We ran HSE06 on BaZrO3 [I4/mcm] (+4.5% shear strain between [110] and [001]) and found that its calculated smallest direct gap is 4.570 eV, its energy relative to the unstrained cell is 8.560 meV/atom and its shear stress is 4.151 GPa. As measured, unstrained BaZrO3 (cubic perovskite, Pm-3m) has a smallest direct gap of 4.86 eV (UV-visible transmittance).

We ran rVV10 on Sb5Se2 [I4/mmm, #139] and found that its formation energy is 0.14 eV per atom.

We ran PET-MAD-S 1.6 (machine-learned potential) on iridium magnesium silicide (Ir4Mg3Si) [I4/mmm, #139] and found that its lowest optical phonon at the zone centre (negative if imaginary) is 97.51 cm⁻¹.

When monoclinic yttrium oxide (+1.5% (010) biaxial strain) is calculated with evGW0@PBEsol, the calculated band gap is 5.86 eV. In experiments on unstrained Y2O3 (Ia-3), the band gap is 5.6 eV (approximate value).

When C2H8BrN [C2/m, #12] is calculated with ωB97X, the calculated band gap is 10.69 eV.

When Zn5Te2SSe2 [P1, #1] (P1 chemical order, 61% hetero-pairs) is calculated with PBEsol, the formation energy is -0.57 eV per atom.

We ran PBEsol on zirconium titanium tantalum germanide (Zr3TiTa2Ge4) [Amm2, #38] and found that its density of states within about 0.2 eV of the Fermi level is 0.452 states/eV per atom.

We ran CAM-B3LYP on CuCoRhF6 [P312] (spins up-up-down) and found that its largest spin moment on one atom is 2.766 μB.

We ran PBEsol on titanium platinum nickel germanide (Ti5Pt4NiGe5) [R3m, #160] (pressurized to 6 GPa) and found that its mean electron effective mass is 2.24 electron masses.

When In3Ga4N3As4 [R3m, #160] is calculated with PBEsol, the volume is 19.5 Å³ per atom.

We ran PET-MAD-S 1.6 (machine-learned potential) on LaHg2Cd [Fm-3m] (on the lattice of LaHg2Tl) and found that its shear modulus (Hill average) is 13.65 GPa, its Young's modulus (Hill average) is 37.28 GPa, its elastic constant C11 is 63.76 GPa, its elastic constant C12 is 37.48 GPa, its elastic constant C44 is 14.00 GPa and its Poisson's ratio (Hill average) is 0.366.

When Ba2CrNbO6 [Fm-3m] (+0.8% uniaxial strain along [111]) is calculated with HSE06 (remark: not the ground state), the largest spin moment on one atom is 2.805 μB.